First-principles data

- ordered Hf0.5Zr0.5O2 (P-4m2), at 12 GPa: GW (G0W0 from PBE) calculated minimum direct band gap 6.055 eV
- ZnCo2Se4 (Fd-3m): DFT-LDA (remark: doubtful: the gap is so narrow that the bands may be crossed or inverted) calculated minimum direct band gap 0.198 eV
- lithium metathioborate (LiBS2) (P3m1), +1% uniaxial deformation along [0001]: HSE06@PBE calculated minimum direct band gap 2.414 eV
- HfPb2GeN4 (Cm), +3% uniaxial deformation along [100]: GGA-PBE calculated minimum direct band gap 2.237 eV
- In3GaP4 (Amm2), on the lattice of In3GaAs4: GGA-PBE (remark: doubtful: the gap is so narrow that the bands may be crossed or inverted) calculated minimum direct band gap 0.101 eV; vs experiment: In0.75Ga0.25P (P63mc): band gap = 1.6 eV (nanostructure, 10 K, photoluminescence assigned to band-to-band emission)
- CaAgAs (calcium silver arsenide) (P63/mmc), +3% axial strain along [11-20] at fixed cross-section: mBJ calculated minimum direct band gap 0.210 eV
- zinc silicon nitride (ZnSiN2) (P3m1), (11-20)-plane biaxial strain: +3%: GW (G0W0 from PBE) calculated minimum direct band gap 1.299 eV
- ordered In0.5Al0.5N (P3m1), +2% biaxial (10-10) strain at constant perpendicular cell length: HSE06@PBE calculated minimum direct band gap 1.781 eV; vs experiment: In0.5Al0.5N (alloy, wurtzite, P63mc): optical gap = 2.56 eV (film, sputtered on sapphire, degenerate n-type 10^20-10^21 cm-3, Burstein-Moss shifted)
- Pt3TeS2Se3, sheet, biaxially strained in plane by +2%: rSCAN calculated minimum direct band gap 1.505 eV
- 2H-germanium carbide: HSE calculated minimum direct band gap 3.997 eV
- Bi3SbSe2Te4, sheet, -0.75% biaxial strain in its plane: PBE0@PBE calculated minimum direct band gap 2.256 eV
- ordered W0.5Mo0.5Se2 (P-6m2): PBEsol+D3(BJ) calculated minimum direct band gap 1.448 eV; vs experiment: W0.5Mo0.5Se2 (alloy, P63/mmc): smallest direct gap = 1.6 eV (80 K, reflectance)
- SnZrGeSi3N8 (R3m), +2.4% uniaxial deformation along [0001]: PBE0@PBE calculated minimum direct band gap 2.638 eV
- RuO4 (P-43n), at 1 GPa: rev-vdW-DF2 calculated minimum direct band gap 2.264 eV
- BiSbS3 (Pnma): HSE06@PBE calculated minimum direct band gap 1.740 eV
- Pb2AsTaO6 (Amm2): GGA-PBE calculated minimum direct band gap 1.478 eV
- InGaAl4Sb6 (indium gallium aluminum antimonide) (P3m1), (0001)-plane biaxial strain: +1.6%: r²SCAN+D3(BJ) calculated minimum direct band gap 0.379 eV
- KLaHf2O6 (Fm-3m), at 12 GPa: r²SCAN calculated minimum direct band gap 3.503 eV
- Ga3AlAs4 (Pm): GW (G0W0 from PBEsol) calculated minimum direct band gap 1.040 eV; vs experiment: Ga0.75Al0.25As (alloy, F-43m): band gap = 1.81 eV (film, 300 K, direct, reflectivity)
- NbLaN2Br2 (Pmm2): SCAN calculated minimum direct band gap 1.062 eV
- Zn3SSeTe (P3m1), (0001)-plane biaxial strain: -0.75%: GLLB-SC calculated minimum direct band gap 0.805 eV
- cubic cesium hexaiodozirconate, (001)-plane biaxial strain: +0.8%: PBE0@PBE calculated minimum direct band gap 3.684 eV
- Sc2InN3 (scandium indium nitride) (C2/m), -2.4% biaxial (001) strain at constant perpendicular cell length: DFT-LDA calculated minimum direct band gap 0.832 eV
- SnZn2GeO6 (R3), (0001)-plane biaxial strain: -1%: HSE06@PBE calculated minimum direct band gap 3.622 eV
- Ba2ScTaO6 (barium scandium tantalum oxide) (Fm-3m), fixed Ba2YTaO6 cell: HSE calculated minimum direct band gap 4.494 eV; vs experiment: unstrained Ba2ScTaO6 (Fm-3m): band gap = 4.66 eV (powder, diffuse reflectance)
- CsLaCl4 (cesium lanthanum chloride) (R-3m): HSE06@PBE (remark: doubtful: the k-points may have missed a band edge, or a crossing of bands) calculated minimum direct band gap 7.908 eV
- tin(II) oxide (SnO), sheet: HSE06@PBE calculated minimum direct band gap 4.162 eV
- NaLiNb2O6 (sodium lithium niobium oxide) (R3), (11-20)-plane biaxial strain: +0.8%: revPBE calculated minimum direct band gap 3.116 eV
- ordered W0.5Mo0.5S2 (C2/m): PBE+rVV10L calculated minimum direct band gap 1.538 eV; vs experiment: W0.5Mo0.5S2 (alloy, P63/mmc): smallest direct gap = 1.92 eV (80 K, reflectance)
- SiGe3N4O2 (P1), +1.6% uniaxial deformation along [010]: GW (G0W0 from PBEsol) calculated minimum direct band gap 4.955 eV
- beryllium dichloride (BeCl2) (P3121): HSE06@PBE calculated minimum direct band gap 7.905 eV
- HgSnBr6 (mercury tin bromide), sheet: HSE calculated minimum direct band gap 2.896 eV